crystal & symmetry & case & theory & remark & result & experimental value \\
\hline
H$_{2}$CdF$_{4}$ & #12 & - & HSE06+BSE & - & binding energy of the lowest direct exciton 1.210 eV; refractive index at 589 nm with excitons 1.532 & - \\
C$_{6}$H$_{14}$Te$_{5}$ & #5 & pressurized to 3 GPa & HSE06+BSE & - & binding energy of the lowest direct exciton 0.584 eV; energy of the lowest bright exciton 2.464 eV & - \\
magnesium hexafluorostannate (MgSnF$_{6}$) & #148 & pressurized to 10 GPa & G0W0+BSE & - & binding energy of the lowest direct exciton 2.248 eV; energy of the lowest bright exciton 7.980 eV; refractive index at 589 nm with excitons 1.448 & - \\
CaHfN$_{2}$O$_{8}$ & #147 & - & HSE06+BSE & - & binding energy of the lowest direct exciton 1.146 eV; energy of the lowest bright exciton 4.662 eV; refractive index at 589 nm with excitons 1.950 & - \\
Ge$_{2}$H$_{4}$O$_{2}$SSe & #7 & - & HSE06+BSE & - & binding energy of the lowest direct exciton 0.640 eV; refractive index at 589 nm with excitons 2.269 & - \\
La$_{2}$PbZrO$_{6}$ & #146 & - & HSE06+BSE & doubtful & binding energy of the lowest direct exciton 0.538 eV; energy of the lowest bright exciton 3.718 eV; onset of strong absorption (10 per μm) 3.624 eV; reflectance at 589 nm 15.30 %; refractive index at 589 nm 2.285 & - \\
YSc$_{3}$O$_{6}$ & #148 & - & HSE06+BSE & - & binding energy of the lowest direct exciton 0.708 eV; energy of the lowest bright exciton 5.233 eV; onset of strong absorption (10 per μm) 5.113 eV; reflectance at 589 nm 12.52 %; refractive index at 589 nm 2.095 & - \\
Rb$_{2}$MgIBr$_{3}$ & #71 & pressurized to 3 GPa & G0W0+BSE & - & binding energy of the lowest direct exciton 0.782 eV; energy of the lowest bright exciton 5.845 eV; refractive index at 589 nm with excitons 1.829 & - \\
carbon disulphide (CS$_{2}$) & #64 & - & HSE06+BSE & - & binding energy of the lowest direct exciton 3.015 eV; energy of the lowest bright exciton 3.364 eV & - \\
huanzalaite (magnesium tungsten oxide) & - & +0.5% equibiaxial strain in (001) & G0W0+BSE & - & binding energy of the lowest direct exciton 1.100 eV; energy of the lowest bright exciton 4.497 eV; refractive index at 589 nm with excitons 2.132 & unstrained MgWO4 (P2/c): refractive index 1.988 (at 633 nm, least principal value, prism coupler) \\
carbon tetrabromide (CBr$_{4}$) & #121 & - & G0W0+BSE & - & binding energy of the lowest direct exciton 2.100 eV; energy of the lowest bright exciton 5.317 eV; reflectance at 589 nm 6.914 %; refractive index at 589 nm 1.714 & CBr4 (monoclinic, C2/c): refractive index 1.726 (at 589 nm, greatest principal value) \\
TlGaF6 & R-3 & -1.5% biaxial strain in the (0001) plane & G0W0+BSE & - & binding energy of the lowest direct exciton 1.046 eV; energy of the lowest bright exciton 6.060 eV; refractive index at 589 nm with excitons 1.566 & - \\